Calculated properties

We ran GGA-PBEsol on InGaNSb [No. 156] and found that its cell volume per atom is 21.4 A^3/atom. We ran bond-order (force field) on ordered Cd0.5Zn0.5Te [No. 160] ((0001) in-plane biaxial strain of +1%) and found that its cell volume per atom is 31.1 A^3/atom. We ran revPBE+D3(BJ) on In4PAs2Sb [Cm] (-1.5% biaxial strain in the (001) plane) and found that its cell volume per atom is 28.5 A^3/atom. We ran PBE+D3(BJ) on ordered HfS1.5Se0.5 [No. 156] (remark: doubtful) and found that its cell volume per atom is 22.6 A^3/atom. When ordered Sc0.25Ga0.75N [No. 221] ((110) in-plane biaxial strain of +1%) is calculated with SevenNet-l3i5 (machine-learned potential), the cell volume per atom is 10.5 A^3/atom. When Mo2VN3 [No. 36] is calculated with r²SCAN, the cell volume per atom is 9.5 A^3/atom. When sodium niobium oxide (NaNbO3) [No. 160] ((0001) in-plane biaxial strain of -1.5%) is calculated with PW91, the cell volume per atom is 12.5 A^3/atom. Experiment gives unstrained NaNbO3 (Pbcm) a volume of 11.89 Å³/atom (diffraction). When AlB4N5 [No. 160] ((10-10) in-plane biaxial strain of -1%) is calculated with PET-MAD-S 1.6 (machine-learned potential), the cell volume per atom is 6.6 A^3/atom.